DFT results

GeSi₃O₈ (space group No. 71)
functional: mBJ
theoretical E_gap: 5.60 eV

MgZnO2 (space group P4/mmm)
functional: GW (G0W0 from PBE)
theoretical E_gap: 2.87 eV
experiment: MgZnO2 (alloy, P63mc): band gap = 4.5 eV (film)

Sb2Te3 (space group Pnma)
functional: PBE+D3(BJ)
bulk modulus B: 28 GPa
experiment: Sb2Te3 (alpha, rhombohedral, R-3m): bulk modulus = 36.1 GPa (powder, equation of state from earlier experiments)

La₅In₃ (space group No. 193)
functional: PET-MAD-S 1.6 (machine-learned potential)
formation enthalpy: -0.49 eV per atom

SiGe (space group No. 8)
functional: DFT (PBEsol)
V/N: 21.3 Å³ per atom

Ti₂NbTaSi₄ (space group No. 47), ε_biax = -0.8% in the (010) plane
functional: DFT (PBE)
remark: doubtful: the k-mesh, or the interpolation on it, may be too coarse
average DOS within approximately ±0.2 eV of the Fermi level: 0.530 states/eV per atom

In4GaP2Sb3 (space group R3m), +2.4% uniaxial strain along [0001], other dimensions held
functional: DFT (PBE)
average nearest-neighbor distance: 2.677 Å
shortest Ga–X distance (X in the first shell): 2.414 Å
longest Ga–neighbour distance in the first coordination sphere: 2.414 Å

Hf₃TiO₈ (space group No. 38)
functional: PBE0
theoretical smallest valence-to-conduction band gap at the same k-point: 5.266 eV

IrCo₂ (space group No. 156), ε_biax = -2% in the (0001) plane
functional: DFT (PBE)
net magnetization: 0.00 μB/atom

Pb₂LaTaO₆ (space group No. 148)
functional: MACE-MPA-0+D3(BJ) (machine-learned potential)
G_VRH: 35.72 GPa
modulus of elasticity (Hill average): 97.03 GPa
elastic constant C11: 159.5 GPa
elastic constant C12: 101.5 GPa
elastic constant C13: 81.19 GPa
elastic constant C33: 179.3 GPa

MgZn3O4 (space group Pmm2)
functional: DFT (PBE)
density: 4.788 g/cm3
average nearest-neighbor distance: 1.994 Å

AgTe (space group No. 62), -3.6% (001) biaxial strain, out-of-plane dimension fixed
functional: DFT (PBE)
direction-averaged hole mass m_h (harmonic mean): 0.580 m_e
E_strain: 21.13 meV/atom
direction-averaged in-plane stress σ_ip (positive for tension): -3.752 GPa

alpha-Zn3P2 (space group P42/nmc), +3% biaxial strain in the (100) plane
functional: PET-OMat-S (machine-learned potential)
E_strain: 12.81 meV/atom
direction-averaged in-plane stress σ_ip (positive for tension): 3.533 GPa

ZrPtS4 (space group P2/m), -3% uniaxial strain along [010]
functional: PET-OMat-S+D3(BJ) (machine-learned potential)
E_strain: 8.030 meV/atom
uniaxial stress (tension positive): -4.376 GPa

epsilon-iron monosilicide (space group No. 198)
functional: optB88-vdW
remark: without LO-TO splitting
ω_max(Γ): 471 cm^-1
experiment: highest zone-centre phonon = 454 cm⁻¹ (cubic B20, single crystal, 4 K, far-infrared reflectivity)

In₃Al₃AsSb₅ (space group No. 25), ε_biax = -1% in the (001) plane
functional: DFT (r2SCAN)
lattice parameter a: 4.390 Å
b lattice parameter: 4.407 Å
c lattice constant: 19.02 Å
density: 5.004 g/cm3
average nearest-neighbor distance: 2.670 Å
shortest Sb–X distance (X in the first shell): 2.666 Å

In4AlP3Sb2 (space group R3m)
functional: DFT (PBEsol)
V/N: 27.8 Å³ per atom

Hf₅Se₆Te₄ (space group No. 156)
functional: rev-vdW-DF2
lattice parameter a: 3.799 Å
c lattice constant: 32.12 Å
density: 7.762 g/cm3
average nearest-neighbor distance: 2.743 Å

SnSiO₄ (space group No. 4)
functional: HSE06@PBE
theoretical smallest valence-to-conduction band gap at the same k-point: 4.810 eV

Ti₄MoN₅ (space group No. 166), under uniaxial strain of +3% in the [0001] direction
functional: GFN1-xTB (tight binding)
V/N: 9.7 Å³ per atom

ZrNbO₄ (space group No. 11)
functional: SevenNet-l3i5 (machine-learned potential)
remark: without LO-TO splitting
ω_max(Γ): 617 cm^-1

Hg₂Zn₂TeSe₃ (space group No. 42)
functional: PET-OMat-S (machine-learned potential)
lowest zone-center optical phonon frequency (negative if imaginary): 26.00 cm^-1

RuCo₄ (space group No. 139), at p = 3 GPa
functional: DFT (PBE)
V/N: 11.3 Å³ per atom

CoNiIn₂ (space group No. 123), +2% (100) biaxial strain, out-of-plane dimension fixed
functional: DFT (LDA)
average DOS within approximately ±0.2 eV of the Fermi level: 0.648 states/eV per atom
mean Fermi velocity ⟨v_F⟩: 4.092 10⁵ m/s
degree of spin polarisation around E_F: -1.57 %
largest local spin magnetic moment μ_spin: 0.446 μB
E_strain: 11.00 meV/atom
direction-averaged in-plane stress σ_ip (positive for tension): 6.039 GPa

In4YSc3N8 (space group P3m1), -2% biaxial strain in the (11-20) plane
functional: DFT (PBEsol)
E_strain: 5.584 meV/atom
direction-averaged in-plane stress σ_ip (positive for tension): -2.682 GPa

In₃Ga₄AlSb₈ (space group No. 6)
functional: PET-OMat-S (machine-learned potential)
G_VRH: 22.83 GPa
modulus of elasticity (Hill average): 57.76 GPa

Sn₂OF₅ (space group No. 12)
functional: DFT (LDA)
V/N: 13.6 Å³ per atom
experiment: volume = 14.19 Å³/atom (293 K, diffraction)

InGaSb₂ (space group No. 156)
functional: DFT (PBEsol)
density: 5.649 g/cm3
average nearest-neighbor distance: 2.695 Å
lattice parameter a: 4.447 Å
c lattice constant: 7.346 Å
mean bond length between the Sb site and its 4 nearest neighbours: 2.736 Å

Na2MgMn3O8 (space group R-3m)
functional: DFT (LDA)
largest local spin magnetic moment μ_spin: 2.630 μB

In4Ga4P5As3 (space group Cm), +1.6% uniaxial strain along [010]
functional: SevenNet-l3i5 (machine-learned potential)
E_strain: 1.741 meV/atom
uniaxial stress (tension positive): 1.415 GPa

LiOH (anhydrous lithium hydroxide) (space group No. 129), ε_biax = +2% in the (001) plane
functional: PET-OMat-S+D3(BJ) (machine-learned potential)
E_strain: 1.706 meV/atom
direction-averaged in-plane stress σ_ip (positive for tension): 1.423 GPa

FeIr6Co (space group P4/mmm)
functional: MACE-MPA-0 (machine-learned potential)
remark: not the ground state
elastic constant C44: 232.3 GPa